First-principles data

r2SCAN+rVV10, for the best-conducting or the mean polarisation run on InNb6S8 in P-3, wavelength: 633, thickness: 10 finished: energy of the lowest plasmon for the best-conducting or the mean polarisation = 0.96 eV
r2SCAN+rVV10, from the optical spectrum run on ScMgH4 in P4/mmm, no. 123 finished: plasma energy of the free electrons = 4.10 eV
PBEsol run on LiAl2Se3Br in Cm, no. 8 finished: formation energy = -1.0 eV/atom
r2SCAN run on LiF in P63/mmc, no. 194 finished: volume = 8 Å³/atom [experiment: LiF (Fm-3m): volume = 8.17 Å³/atom (diffraction)]
r2SCAN run on Li2PdCd in Fm-3m finished: formation energy = -0.4 eV/atom
PBEsol, from the optical spectrum run on ZrCuP in Pnma, no. 62, wavelength: 633, thickness: 10 finished: plasma energy of the free electrons = 2.54 eV
r2SCAN+U run on SrNiF6 in R-3, no. 148 finished: volume = 12 Å³/atom [experiment: SrNiF6 (R-3m): volume = 12.02 Å³/atom (diffraction)]
r2SCAN run on RbAuTe in Pmma (remark: without LO-TO splitting) finished: highest zone-center phonon = 192 cm-1
r2SCAN+rVV10 run on LiIn3 in Pm-3m, no. 221 finished: density = 6.49 g/cm³, energy above competing phases = 11 meV/atom, cohesive energy = 2.58 eV/atom, states at Fermi level = 0.36 per eV per atom
Boltzmann equation in PET-MAD, on a structure that the potential relaxed and DFT didn't run on LiBaRhS3 in Cmcm, no. 63, temperature: 300 finished: share of the lattice thermal conductivity that is tunnelling between modes at 300 K by the Boltzmann equation in a learned potential = 2 %, share of the heat-carrying phonons' scattering that is by four-phonon collisions at 300 K by the Boltzmann equation in a learned potential = 6 %, free path beyond which half of the heat is carried at 300 K by the Boltzmann equation in a learned potential = 50.5 nm
HSE06 run on FrLaO2 in Pna21, no. 33 finished: magnetic moment = 0.0 μB/atom
r2SCAN run on NaPa3O8 in C2/m, no. 12 finished: electronic permittivity = 5.22